ordered Ga0.6Al0.4P in Cm
functional: DFT-PBE
computed VBM–CBM gap: 1.49 eV

zinc-blende CdS in F-43m, (110) surface, 6.3 Å film
functional: PBE0@PBE
computed VBM–CBM gap: 3.33 eV
experiment: bulk CdS (zincblende, F-43m): band gap 2.4 eV (300 K, direct)

platinum nickel sulfide PtNiS2 in R3m, two-dimensional crystal, layer count 2
functional: DFT-PBE
computed VBM–CBM gap: 0.00 eV

PdSeS in Pca21
functional: TASK
computed VBM–CBM gap: 0.00 eV
experiment: PdSeS (alloy, Pbca): band gap 0.65 eV

Y2Sc2InN5 in C2/m
functional: hybrid DFT (HSE06)
computed VBM–CBM gap: 1.76 eV

B2 AlFe(110) surface, 6.1 Å thick film
functional: DFT (r2SCAN)
computed VBM–CBM gap: 0.00 eV
experiment: bulk AlFe (Pm-3m): band gap 0 eV (metallic, no gap)

vanadium cobalt nickel silicide VCoNiSi6 in I4mm, (100) facet, 5.4 Å thick film
functional: DFT-PBE
computed VBM–CBM gap: 0.00 eV

CuSe2 in Pnnm
functional: DFT (LDA)
computed VBM–CBM gap: 0.00 eV
experiment: CuSe2 (phase not stated): band gap 0 eV (a metal, no gap)

scandium indium oxide ScInO3 in R-3, (0001) facet, 14.2 Å thick film
functional: DFT (LDA)
computed VBM–CBM gap: 3.00 eV

NbZrCN(11-20) surface in P3m1, 9.4 Å thick film
functional: DFT-PBE
computed VBM–CBM gap: 0.00 eV

SnGe3I8 in R-3m, sheet, 3 layers
functional: PBE0@PBE
computed VBM–CBM gap: 3.19 eV

beta-GaSe, two-dimensional crystal, layer count 2
functional: PBE+D3(BJ)
computed VBM–CBM gap: 1.52 eV
experiment: GaSe (P63/mmc): band gap 3.5 eV (film, doped, 1 layer, 77 K, scanning tunnelling spectroscopy)

manganese vanadium oxide MnVO4 in Cmmm, (100) facet, 6.4 Å thick film
functional: DFT-PBE
computed VBM–CBM gap: 0.00 eV

ordered KCl0.5Br0.5 in R-3m
functional: HSE06@PBE
computed VBM–CBM gap: 6.04 eV

ordered YSc1.5In1.5N4 in Cmm2
functional: hybrid DFT (HSE06)
computed VBM–CBM gap: 2.34 eV

Au3Y3Se5S in R3
functional: DFT-PBE
computed VBM–CBM gap: 0.00 eV